First-principles data

* Al4IrLu2Ni in Amm2, no. 38, 1 + 1 superlattice: MACE-MPA-0 (machine-learned potential) bulk elastic modulus 106 GPa
* 2H-zinc(II) sulfide: HISS volume 19.6 A^3/atom [lab value: volume = 19.81 Å³/atom (diffraction)]